Q: What does SG4 give for Ge4SeTe3 [Cm]?
A: The theoretical smallest valence-to-conduction band gap at the same k-point is 0.371 eV.

Q: What does DFT (PBEsol) give for MgMn2Al5 [I4/mmm]?
A: The volume per atom is 15.0 Å³/atom.

Q: What does PET-MAD-S 1.6 (machine-learned potential) give for RbLiWO4 [P31c] (remark: without LO-TO splitting)?
A: The highest phonon wavenumber at q = 0 (without LO–TO splitting) is 934 cm⁻¹.

Task: estimate the PET-OMAD-S (machine-learned potential) result for Cd2Al2SiGeO8F2 [C2] (uniaxial [010] strain of -2.4%, laterally clamped).
Answer: strain energy 5.981 meV atom⁻¹ and stress along the uniaxial loading direction (positive for tension) -7.399 GPa

Q: What does DFT (r2SCAN) give for Pt5NiPdSi2 [I-4m2] (-0.5% biaxial strain parallel to (001))?
A: The ε⊥ (normal to the (001) plane) is 0.701 %.

Task: estimate the PET-MAD-S 1.6 (machine-learned potential) result for BaSr2RuSb2O6 [P3m1] (+1% biaxial strain parallel to (0001)).
Answer: volume per atom 16.3 Å³/atom

Task: estimate the DFT (r2SCAN) result for lithium thiogallate [P-4m2].
Answer: energy relative to the I-42d ordering 20.26 meV atom⁻¹

Task: estimate the PBEsol+DMFT result for VFeCoRh [Pmmm].
Answer: largest lasting magnetic moment of any d shell in the paramagnetic regime 0.931 μB, maximum equal-time d-shell moment 2.010 μB and quasiparticle mass enhancement 1.934

Q: What does MACE-MPA-0 (machine-learned potential) give for Cr7Sn [Pm-3]?
A: The enthalpy of formation is 0.27 eV atom⁻¹.

Q: What does DFT (r2SCAN) give for Sc3CuO [Cmcm] (external pressure of 4.5 GPa)?
A: The maximum distance from Cu to its first-shell neighbors is 2.956 Å and the relative volume change is -3.862 %.

Task: estimate the M08-HX result for Au3TaS3Te [R3m].
Answer: theoretical smallest valence-to-conduction band gap at the same k-point 4.455 eV

When NpOs2 (Fd-3m) is measured, the saturation moment per atom is 0.1467 μB (bulk magnetization).
Task: estimate the PBEsol+SOC result for C15 NpOs2.
Answer: net magnetization 0.00 μB/atom

Task: estimate the r2SCAN+SOC result for Sr2Pd3ZnGe4 [P-4m2] (uniaxial strain ε = +1% along [001]).
Answer: mean density of states in a window of roughly ±0.2 eV centred on EF 0.431 states/eV per atom, strain energy 0.528 meV atom⁻¹ and stress along the uniaxial loading direction (positive for tension) 0.676 GPa

Q: What does mBJ give for CaTiPb2O6 [F-43m]?
A: The theoretical smallest valence-to-conduction band gap at the same k-point is 2.585 eV.

Q: What does DFT (PBEsol) give for Fe2TeS6 [P42/mnm] (at 20 GPa)?
A: The net magnetization is 0.24 μB/atom.

Q: What does LAK give for Pt2Co2GeSi3 [Pm] (remark: doubtful: it includes the strain energy of another functional's geometry)?
A: The enthalpy of formation is -0.36 eV atom⁻¹.

Task: estimate the optB88-vdW result for Ta2CoIrSi2 [P-4m2].
Answer: theoretical smallest valence-to-conduction band gap at the same k-point 0.968 eV

Measurements on unstrained Mn0.5Cd0.5S (alloy) find an optical gap of 2.24 eV (powder, direct-gap plot, (αhν)^2, diffuse reflectance Tauc plot).
Q: What does DFT (PBEsol) give for CdMnS2 [Cm] (+1% (100) biaxial strain, out-of-plane dimension fixed)?
A: The theoretical band gap is 1.16 eV.

Task: estimate the DFT (r2SCAN) result for VRh2 [I4/mmm] (cell parameters taken from CrRh2).
Answer: second-order elastic constant C13 252.4 GPa, second-order elastic constant C33 435.3 GPa, second-order elastic constant C44 150.9 GPa, Hill-averaged Poisson ratio 0.339, polycrystalline P-wave velocity 6.455 km/s and aggregate shear-wave velocity VS 3.190 km/s

Task: estimate the MACE-MPA-0 (machine-learned potential) result for Mn3Co4 [I4/mmm].
Answer: Hill-averaged shear modulus GH 82.27 GPa, isotropic Young's modulus in the Voigt–Reuss–Hill (VRH) scheme 208.7 GPa, second-order elastic constant C11 208.2 GPa, second-order elastic constant C12 116.5 GPa, second-order elastic constant C13 126.4 GPa and second-order elastic constant C33 196.4 GPa

Task: estimate the PET-OMAD-S (machine-learned potential) result for Al4NP2Sb [P1].
Answer: aggregate shear-wave velocity VS 3.324 km/s and Debye characteristic temperature from elastic data 406.6 K

Task: estimate the r2SCAN+SOC result for MnCo2Pb [Fm-3m].
Answer: net magnetization 1.39 μB/atom

Q: What does DFT (PBEsol) give for IrAgCu2Co4 [P3m1]?
A: The enthalpy of formation is 0.36 eV atom⁻¹.

Task: estimate the N12-SX result for SnPt2S2Se4 [P-3m1].
Answer: theoretical band gap 0.31 eV